Computed values

Formula, Space group, Case, experiment, Functional, Result
Al₄CaSr, "F-43m, cubic", -, -, r²SCAN, mass density 2.92 g/cm3; decomposition energy ΔEd (compound minus competing phases) 18 meV/atom; cohesive energy (E_coh) 3.35 eV/atom; density of states at the Fermi energy 0.44 per eV per atom
K2PdH4, I4/mmm, -, -, r²SCAN, E_f -0.36 eV/atom
β-Fe₂O₅P, "I4₁/amd, tetragonal", -, "volume 11.08 Å³/atom (293 K, diffraction)", GGA-PBE, volume per atom 11.5 Å³/atom
CsLiS, "P2₁3, cubic", -, -, "r2SCAN, static, by perturbation theory", static powder SHG coefficient 3.38 pm/V; static SHG d_max (parallel polarizations) 4.61 pm/V
In₂MgSe₄, "I-42m, tetragonal", -, -, "r2SCAN, of the electrons alone, at long wavelengths", refractive index (RI) 2.464; optical birefringence 0.069
PtP4F12, I-43m, -, -, r2SCAN+D4, mass density 3.42 g/cm3; decomposition energy ΔEd (compound minus competing phases) 13 meV/atom
CuIO₆Pb, "P312, trigonal", -, -, r²SCAN, mass density 6.63 g/cm3; decomposition energy ΔEd (compound minus competing phases) -20 meV/atom; cohesive energy (E_coh) 3.44 eV/atom
wurtzite MnSe, -, -, volume 24.70 Å³/atom (diffraction), GGA-PBE, volume per atom 24.6 Å³/atom
Hf₂MnO₆Sr, "Cmcm, orthorhombic", "double counting: following, kelvin: 600", -, PBEsol+DMFT at 600 K, "magnetic-ion character at the poorer band edge in DMFT, set to 0 if gapless or if a wide band determines the gap 1 %; DMFT average long-lived local moment per Mn atom 4.9 μ_B"
bixbyite-type N₂OZr₂, "Ibca, orthorhombic", -, -, r2SCANh, theoretical minimum vertical gap between the valence and conduction bands 2.85 eV; mass density 5.80 g/cm3; decomposition energy ΔEd (compound minus competing phases) 11 meV/atom
Ni₂Sb₉Sc₉, "P-1, triclinic", without spin polarization, -, r²SCAN, theoretical electronic band gap 0.00 eV
rock-salt MgTe, -, -, MgTe (P63mc): volume 33.00 Å³/atom (diffraction), HSE, volume per atom 26.1 Å³/atom
O₂Pb, "P-3m1, trigonal", -, O2Pb (III): bulk modulus 223 GPa, r2SCAN+rVV10, bulk modulus K 63 GPa
CaF₈HfLi₂, "I-4, tetragonal", -, volume 11.43 Å³/atom (diffraction), HSE, volume per atom 11.5 Å³/atom
B₂CoNi₃, "Fmm2, orthorhombic", -, -, r²SCAN, modulus of elasticity in shear 114.7 GPa; Young's modulus 302 GPa
defect chalcopyrite Ga₂Se₄Zn, -, -, -, r²SCAN, r2SCAN-calculated ε_inf 6.75